crystal  symmetry  case  functional  computed smallest direct gap [eV]  expt.
Sn5O6  P21/c  under uniaxial strain of +2% in the [001] direction  HSE06@PBE  2.349  -
HP3-SiS2  -  -  mBJ  4.231  -
PbCdTe2  P3m1  -  DFT-PBE  1.242  -
zincblende Si0.5Ge0.5  -  (001) in-plane biaxial strain of +1.6%, no out-of-plane cell relaxation  optB88-vdW  0.952  -
Cd2ZnSeTe2  P3m1  +1.5% biaxial strain in the (0001) plane  GW (G0W0 from PBE)  1.039  -
SnGeTe2  Cm  -1.5% biaxial strain in the (100) plane  GW (G0W0 from PBE)  0.287  -
WMoSe2Te2  P3m1  +2.25% shear strain between [11-20] and [0001]  GW (G0W0 from PBE)  1.567  -
Sc2InGaS6  Cm  (001) in-plane biaxial strain of +1%  DFT-PBE  1.741  -
Ti4PdPt3Sn4  P-43m  sheared by +6.75% between the [110] and [001] axes  SCAN  0.709  -
LiBeP  P4/nmm  -  PBE+D3(BJ)  1.624  -
4H-SiC  -  under uniaxial strain of -2.4% in the [0001] direction  DFT-HSE06  4.530  unstrained SiC (3C, F-43m): smallest direct gap 6.0 eV (298 K)
rock-salt ZnO  Fm-3m  +4.5% shear strain between [110] and [001]  GW (G0W0 from PBE)  2.758  unstrained ZnO (P63mc): band gap 3.44 eV (0 K, direct)
Ga2AlN3  P3m1  (11-20) in-plane biaxial strain of +2%  HSE06@PBE  3.369  Ga2AlN3 (alloy, P63mc): band gap 4.09 eV (film, photoluminescence peak)
HfGeSiN4  Pm  -  DFT (LDA)  1.945  -
Mg3P2  P-3m1  -  DFT-HSE06  2.672  Mg3P2 (Ia-3): band gap 1.6 eV (approximate value)
ZrCl4  P2/c  -  DFT-r2SCAN  4.045  -